compound, symmetry, system, experiment, theory, remark, result
Cu4PtU, F-43m, -, -, GGA-PBEsol, -, bulk modulus 188 GPa
GeIn4STe6, P-3m1, -, -, r2SCAN+rVV10, -, energy of formation -0.33 eV/atom
Al6NiCu3Co2, Pm, -, -, GGA-PBEsol, -, energy of formation -0.44 eV/atom
RbScGaF7, Immm, -, -, r²SCAN, -, median energy of the optical transitions 14.06 eV; energy relative to the Amm2 order -13.27 meV/atom
RaSr2PdO5, Immm, -, -, r²SCAN, -, volume 15.7 Å³/atom
ZnIr4Ca2Si3, P-4m2, -, -, optB88-vdW, doubtful: it includes the strain energy of another functional's geometry, energy of formation -0.81 eV/atom
PtCoFe, P63/mmc, at 6 GPa, -, GGA-PBEsol, -, net moment 1.61 μB/atom
ilmenite-type MgGeO3, -, "+1% uniaxial strain along [0001], other dimensions held", "unstrained MgGeO3 (Pbca): optical gap = 5.68 eV (polycrystal, 295 K, diffuse reflectance)", DD-r2SCANH, -, calculated smallest direct gap 7.564 eV
ZrGe2, P4/nmm, -, -, LDA (VWN), -, density of states within about 0.2 eV of the Fermi level 0.851 states/eV per atom
Pb3CGe2, Imm2, at 6 GPa, -, PET-OMAD-S (machine-learned potential), -, volume 24.2 Å³/atom
C4H12F4O2Te2Sn2, P-1, -, -, rVV10, -, hole mass (harmonic mean over directions) 3.971 m_e; shear modulus (Hill average) 6.76 GPa; Young's modulus (Hill average) 17.80 GPa; Poisson's ratio (Hill average) 0.317
Pt3Pd5V4, C2, -, -, PET-OMat-S (machine-learned potential), -, bulk modulus 199 GPa
BiVTi2Zr4, Amm2, -, -, vdW-DF, doubtful: it includes the strain energy of another functional's geometry, energy of formation 0.05 eV/atom
Pt3Hf2SSe9, Cm, -, -, HSE06+D3, -, volume 22.7 Å³/atom
ordered PbS0.25Se0.75, P4/mmm, -, -, GGA-PBEsol, doubtful: the gap is so narrow that the bands may be crossed or inverted, calculated band gap 0.12 eV
Cd7STe6, R3m, +0.5% biaxial strain in the (0001) plane, -, HSE, -, lattice constant a 4.596 Å; lattice constant c 78.17 Å; density 5.521 g/cm³; mean distance to the nearest neighbour 2.781 Å; shortest distance from S to its first shell of neighbours 2.553 Å; longest distance from S to its first shell of neighbours 2.722 Å
MgHgZn2Te4, Amm2, -, -, HSE, -, energy of formation -0.62 eV/atom
GaAl6BN8, P3m1, -, -, rev-vdW-DF2, -, mean electron mass 0.34 m_e
ReNbSTe3, P3m1, -, -, r2SCAN+SOC, -, calculated band gap 0.00 eV
Sb2Ga2S5Se, C2, -, -, SCAN, -, mean electron mass 0.55 m_e
Ga3PdAgRhY3, P-6, -1.5% uniaxial strain along [11-20], -, r2SCAN+D3(BJ), -, calculated band gap 0.00 eV
W2VTaC3, R3m, -, -, v2-sregTM, -, density of states within about 0.2 eV of the Fermi level 0.462 states/eV per atom
IrSi2, Fm-3m, -, -, MACE-MPA-0 (machine-learned potential), -, volume 15.7 Å³/atom
Li2BrI, P4/mmm, -, -, PBEsol+D3, -, bulk modulus 30 GPa
ordered Ta0.625Nb0.375, P4/mmm, +0.75% biaxial strain in the (001) plane, -, r²SCAN, -, volume 18.2 Å³/atom
Pb6CdSnTe8, P2/m, -, -, SevenNet-0 (machine-learned potential), -, bulk modulus 37 GPa
In4NPBi2, P3m1, at 8 GPa, -, HSE, doubtful, density of states within about 0.2 eV of the Fermi level 0.318 states/eV per atom
Hf2ZrCrN4, Pmmm, -, -, HSE, -, net moment 0.38 μB/atom
Sb2SSeTe, C2/m, -3% biaxial strain in the (100) plane, -, r2SCAN+D3(BJ), -, "energy relative to the unstrained cell 16.08 meV/atom; mean in-plane stress, positive in tension -3.139 GPa"
CoTi3Hf3Sb2, P-62m, on the lattice of Hf3Zr3CoSb2, -, r²SCAN, -, mean distance to the nearest neighbour 2.805 Å; mean distance from the Ti site to its 13 nearest neighbours 3.220 Å
CaCsSbCl6, P312, -0.5% biaxial strain in the (0001) plane, -, r²SCAN, -, volume 36.6 Å³/atom
Al2CuCo3, P3m1, at 1.5 GPa, -, DFT-LDA, doubtful, net moment 0.24 μB/atom